Simulation summary

cubic Ru3HgC (space group Pm-3m, No. 221); LAK (remark: doubtful); volume 14.5 Å³ per atom
delafossite CuInO2 (space group R-3m, No. 166), (11-20)-plane biaxial strain: +0.8%; PBEsol+D3; volume 13.8 Å³ per atom [lab value: unstrained CuInO2 (R-3m): volume 13.60 Å³/atom (diffraction)]
rhombohedral Hf4NbN5 (space group R-3m, No. 166); DFT-r2SCAN; volume 11.4 Å³ per atom
rock-salt CdSe; DFT-PBEsol; volume 22.4 Å³ per atom [lab value: CdSe (P63mc): volume 28.05 Å³/atom (diffraction)]
tetragonal BaYCu2O5 (space group P4/mmm, No. 123), (001)-plane biaxial strain: -1.5%; PET-OMAD-S (machine-learned potential); volume 11.9 Å³ per atom
MgLaYO4 (space group I4mm); MACE-MPA-0 (machine-learned potential); volume 13.1 Å³ per atom
monoclinic Ti4Nb4C5 (space group Cm, No. 8), (001)-plane biaxial strain: +1.2%; PET-OMat-S (machine-learned potential); volume 13.2 Å³ per atom
NbMoGe2Si2 (space group F222); CHGNet 0.3.0 (machine-learned potential); volume 15.1 Å³ per atom
Pd; DFT-PBEsol; volume 14.5 Å³ per atom [lab value: volume 14.71 Å³/atom (diffraction)]
NaCl-type SrTe, (111)-plane biaxial strain: -1.2%; DFT-PBEsol; volume 35.6 Å³ per atom
rhombohedral Li2VNbO6 (space group R3, No. 146); DFT (LDA); volume 9.7 Å³ per atom
monoclinic Fe3Ni3AsP2 (space group Pm, No. 6); DFT-PBE; volume 11.5 Å³ per atom
T′-La2CuO4 (space group I4/mmm), +1% uniaxial strain along [100]; PBE+D3; volume 14.6 Å³ per atom [lab value: unstrained La2CuO4 (Cmce): volume 13.63 Å³/atom (diffraction)]
hcp Sn; GFN1-xTB (tight binding); volume 20.1 Å³ per atom [lab value: Sn (I41/amd): volume 27.05 Å³/atom (diffraction)]
Ru2IrPdSi8 (space group R3m), at 6 GPa; PET-OMAD-S (machine-learned potential); volume 14.6 Å³ per atom
monoclinic Ni3Sn2Bi2 (space group C2/m, No. 12), (010)-plane biaxial strain: -3%; DFT-PBEsol; volume 18.3 Å³ per atom
cristobalite-type GeO2 (space group P41212, No. 92), uniaxial strain ∥ [110]: +1%; LAK (remark: doubtful: the cell may not be fully relaxed); volume 15.1 Å³ per atom [lab value: unstrained GeO2 (P42/mnm): volume 9.20 Å³/atom (diffraction)]
orthorhombic MgHgF4 (space group Cmmm, No. 65), (100)-plane biaxial strain: -1.6%; CHGNet 0.3.0 (machine-learned potential); volume 14.2 Å³ per atom
monoclinic TaNbN2 (space group P2/m, No. 10), P = 12 GPa; PET-OMAD-S (machine-learned potential); volume 10.1 Å³ per atom
tetragonal Zn4HfSiO8 (space group I-4, No. 82); SevenNet-l3i5+D3(BJ) (machine-learned potential); volume 12.7 Å³ per atom
KO3Cl phase II (space group R3m, No. 160); SevenNet-l3i5 (machine-learned potential); volume 17.9 Å³ per atom [lab value: KO3Cl (P21/m): volume 17.05 Å³/atom (diffraction)]
rhombohedral SnSi3 (space group R3m, No. 160); DFT-PBEsol; volume 23.3 Å³ per atom
kotulskite (PdTe); PET-MAD-S 1.6 (machine-learned potential); volume 21.9 Å³ per atom [lab value: volume 21.17 Å³/atom (diffraction)]
half-Heusler DyPtBi, (001)-plane biaxial strain: +0.5%; DFT-PBE; volume 26.1 Å³ per atom